PBEsol run on zinc-blende InSb finished: cell volume per atom = 34.6 Å³ per atom; vs experiment: volume 34.12 Å³/atom (diffraction)
WC run on GaKSe2 [#15] finished: formation energy = -0.91 eV per atom